MgCd2HgTe4 in P3m1 was studied in r²SCAN, where its calculated minimum direct energy gap equals 0.750 eV. Within HSE06+D3, a freestanding sheet of SnPtS2Se2 in Cm (2-layer slab) is found to have a calculated minimum direct energy gap of 1.771 eV. Within HSE12s, a (001)-oriented film of CsAuTe (thickness ≈ 14 Å) is found to have a calculated minimum direct energy gap of 1.849 eV. The (111) surface of ceria (CeO2) in Fm-3m (15.6 Å film) was studied in optB88-vdW, where its calculated minimum direct energy gap equals 1.308 eV. As measured, bulk CeO2 (fluorite, Fm-3m) has a smallest direct gap of 3.37 eV (powder, diffuse reflectance). Within HSE06, the (11-20) facet of Hf2PtNiSi2 in R3m (4.2 Å slab) is found to have a calculated minimum direct energy gap of 0.490 eV. The (110) surface of LaOH in F-43m (9.9 Å film) was studied in HSE06, where its calculated minimum direct energy gap equals 4.269 eV. The (11-20) surface of CsSnSbBr6 in P312 (11.2 Å film) was studied in HSE06, where its calculated minimum direct energy gap equals 3.079 eV. Within rMS-RPBEl, the (001) facet of BaAgI3 in C2/m (15.2 Å slab) is found to have a calculated minimum direct energy gap of 3.092 eV. Within PBEsol, the (0001) facet of CaSn2Bi2 in R-3m (8.9 Å slab) is found to have a calculated minimum direct energy gap of 0.232 eV. A freestanding sheet of Tl2HfSe3 in P21/m (2-layer slab) was studied in rVV10, where its calculated minimum direct energy gap equals 0.739 eV. Within HSE06, the (110) facet of AcOH in F-43m (10.3 Å slab) is found to have a calculated minimum direct energy gap of 4.119 eV. Within HSEsol, the (010) facet of Ba2CN2Br2 in C2/m (4.6 Å slab) is found to have a calculated minimum direct energy gap of 4.241 eV. BeCdSe2 in Pna21 was studied in HISS, where its calculated minimum direct energy gap equals 3.258 eV. The (11-20) facet of MgZn3Se3Te in R3m (8.2 Å slab) was studied in HISS+SOC, where its calculated minimum direct energy gap equals 3.045 eV. The (001) facet of SrO2 in Immm (9.7 Å slab) was studied in HSE06, where its calculated minimum direct energy gap equals 3.682 eV. Within HSE06, the (100) facet of PoGa2Se4 in I4/m (11.3 Å slab) is found to have a calculated minimum direct energy gap of 2.004 eV. Within r2SCAN+D3(BJ)-ATM, InGa2B2P5 in R3m is found to have a calculated minimum direct energy gap of 0.400 eV. Within LDA, the (100) surface of Zn2GaPN4 in I-4 (11.1 Å film) is found to have a calculated minimum direct energy gap of 0.827 eV. The (001) facet of LaSbO4 in C2/c (6.1 Å slab) was studied in r2SCAN+D4, where its calculated minimum direct energy gap equals 2.711 eV. The (11-20) facet of CsLiZrF6 in P312 (8.2 Å slab) was studied in r²SCAN, where its calculated minimum direct energy gap equals 4.926 eV. Within PBEsol, the (010) surface of Ga4AlP3Sb2 in Cm (8.1 Å film) is found to have a calculated minimum direct energy gap of 1.054 eV. Within PBEsol+D3(BJ), the (100) facet of BaAl2S4 in I422 (7.7 Å slab) is found to have a calculated minimum direct energy gap of 3.403 eV. Experiment gives bulk BaAl2S4 (cubic, Pa-3) a band gap of 4.1 eV. Within HSE06, the (11-20) facet of InAsF6 in R-3 (11.4 Å slab) is found to have a calculated minimum direct energy gap of 5.416 eV. MgCd2SSe2 in Cmc21 was studied in HISS, where its calculated minimum direct energy gap equals 2.833 eV and its harmonic average of the effective mass of holes over crystal directions equals 0.487 m₀. Within LDA, a freestanding sheet of CoCl3 in P-31m (4-layer slab) is found to have a calculated minimum direct energy gap of 0.852 eV. The (010) facet of LiTlZnSe2 in C2/m (8.3 Å slab) was studied in HSE06, where its calculated minimum direct energy gap equals 2.748 eV. SrSn5Te6 in C2/m was studied in HSE06, where its calculated minimum direct energy gap equals 0.760 eV and its harmonic average of the effective mass of holes over crystal directions equals 0.118 m₀. scheelite SrWO4 in I41/a was studied in r2SCAN+SOC, where its calculated minimum direct energy gap equals 5.017 eV. The (010) surface of wolframite-type GaTaO4 in P2/c (11.2 Å film) was studied in r2SCAN+rVV10, where its calculated minimum direct energy gap equals 3.707 eV. CaLa2ZrO6 in P21/c was studied in PBEsol, where its calculated minimum direct energy gap equals 4.259 eV. Within HSE06, the (010) facet of BaLaCuS3 in P21/m (8.1 Å slab) is found to have a calculated minimum direct energy gap of 2.564 eV. The (11-20) surface of Ca3SeC3 in P-6m2 (4.0 Å film) was studied in sX-LDA, where its calculated minimum direct energy gap equals 1.027 eV.